Crystal; Symmetry; Case; Method; Remark; Result; measured
VZrN2; Pmma; keeping the ZrTiN2 lattice; LDA; -; "D(E) averaged from about 0.2 eV below to about 0.2 eV above E_F 0.726 states/eV per atom; DOS spin polarization near E_F 2.78 %; maximum atom-resolved spin moment 0.283 μB"; -
AgScSe2; P3m1; -; PBEsol; without LO-TO splitting; highest-frequency Γ mode without LO–TO splitting 259 cm^-1; -
MoCl6; P-31m; at a pressure of 1 GPa; HSE06+D3; without LO-TO splitting; highest-frequency Γ mode without LO–TO splitting 406 cm^-1; -
AlGa3PAs3; R3m; under biaxial strain of -1.2% in the (11-20) plane; HSE06; -; calculated band gap 1.9 eV; -
GeSn10C; P3m1; -; r2SCAN; -; heat of formation 0.3 eV/atom; -
Sc2O2S; P-3m1; -; PET-OMat-S+D3(BJ) (machine-learned potential); -; V/N 13 Å3/atom; Sc2O2S (P63/mmc): volume 13.43 Å³/atom (diffraction)
ZnHg2MgTe4; I-42m; -; HSE06; -; V/N 33 Å3/atom; -
Cd3SeTe2; P63mc; -; r2SCAN; without LO-TO splitting; highest-frequency Γ mode without LO–TO splitting 190 cm^-1; -
InAlP2; P-4m2; +3% biaxial strain in the (100) plane, other dimensions held; r2SCAN; -; calculated minimum direct band gap 1.526 eV; In0.5Al0.5P (zincblende random alloy, F-43m): smallest direct gap 2.6 eV (film, low-temperature optical absorption)
AgRhGeS4; Imma; -; GW (G0W0@r²SCAN); doubtful: the step to a band edge, which was taken from another method's bands, may not hold here; calculated band gap 1.5 eV; -
LiNaSe; P42/mmc; -; PET-MAD-S 1.6 (machine-learned potential); -; V/N 22 Å3/atom; -
CrTa4; R-3m; -; PBEsol; -; D(E) averaged from about 0.2 eV below to about 0.2 eV above E_F 1.126 states/eV per atom; -